AMSET without the carriers' screening of phonons (r2SCAN's bands fitted to HSE06's, with spin-orbit coupling) predicts that orthorhombic perovskite SrZrO3 in Pnma has an AMSET thermopower at 900 K for 10¹⁹ cm⁻³ hole doping of 670 μV/K, an inverse hole lifetime due to polar phonons in the impurity-free crystal at 900 K of 1089.8 per ps, a relative contribution of polar optical phonons to hole scattering in the pure crystal at 900 K of 94 % and a p-type power factor anisotropy at 900 K (AMSET, best-axis peak over worst-axis value at the same doping) of 1.2.
r²SCAN predicts that a (2-1-12)-oriented surface of DySnSbO6 in P312 has a surface formation energy of 1.30 J/m^2.
r2SCAN+rVV10 gives Ti5Se8 in C2/m a mass per unit volume of 5.40 g/cc, an energy relative to competing phases of -10 meV/atom, an atomisation energy per atom of 4.92 eV per atom and a DOS(EF) of 0.41 per eV per atom.
HSE gives Cd4BeTe5 in I-4 a calculated minimum direct energy gap of 1.98 eV.
derived from AMSET without the carriers' screening of phonons (r2SCAN's bands fitted to HSE06's, with spin-orbit coupling), and from the phonons' Boltzmann equation (r2SCAN+rVV10) gives MgCdZn2Te4 in I-42m a peak p-type ZT at 900 K with the lattice thermal conductivity scaled from 300 K of 0.579.
Measurements on Cu8SiS6 (phase matching PDF 00-039-1198, Pmn21) find a band gap of 1.84 eV (film, photoluminescence). HSE gives Cu8SiS6 in Pmn21 a calculated minimum direct energy gap of 1.99 eV.
r2SCAN+rVV10 predicts that Mg6GaGe2 in P-62m has a shear modulus μ of 30 GPa and an elastic modulus (E) of 76 GPa.
r2SCAN+U gives Ba3Mn2RuO9 in C2/m an average volume per atom of 13.6 Å³ per atom.
In experiments on In2O3 (Ia-3), the band gap is 2.9 eV (cubic bixbyite). HSE gives bixbyite In2O3 in Ia-3 a calculated minimum direct energy gap of 2.60 eV.
In the lab, Si3N4 (P63/m) shows a volume of 10.40 Å³/atom (295 K, diffraction). HSE predicts that spinel Si3N4 has an average volume per atom of 8.2 Å³ per atom.
r²SCAN gives NbRh2 in Cmmm a magnetic moment per atom of 0.00 μ_B/atom.
r²SCAN gives a (112)-oriented surface of Ce2Ni3ZnSi4 in P-4m2 a workfunction of 4.03 eV.
r²SCAN predicts that double perovskite Ba2MnWO6 in Fm-3m has an average volume per atom of 13.8 Å³ per atom.
AMSET without the carriers' screening of phonons (r2SCAN's bands fitted to HSE06's, with spin-orbit coupling) gives BaTe3 in P-421m an AMSET hole drift mobility at T = 600 K of 4 cm² V⁻¹ s⁻¹, a (S²σ)_max for hole doping (AMSET, T = 600 K) of 13.7 μW/(cm K²), an AMSET thermopower at 600 K for 10¹⁹ cm⁻³ hole doping of 554 μV/K, a maximum p-type thermoelectric figure of merit at 600 K (assumed κL) of 0.62, a hole mobility μh at 600 K along the second-highest-mobility axis (AMSET) of 4 cm² V⁻¹ s⁻¹ and an inverse hole lifetime due to polar phonons in the impurity-free crystal at 600 K of 277.8 per ps.
r²SCAN gives HgP in R-3m a ΔEf of 0.02 eV per atom.
r²SCAN predicts that ScRuZn2 in I4/mmm has a mass per unit volume of 7.68 g/cc, an energy relative to competing phases of -22 meV/atom, an atomisation energy per atom of 3.74 eV per atom and a DOS(EF) of 0.34 per eV per atom.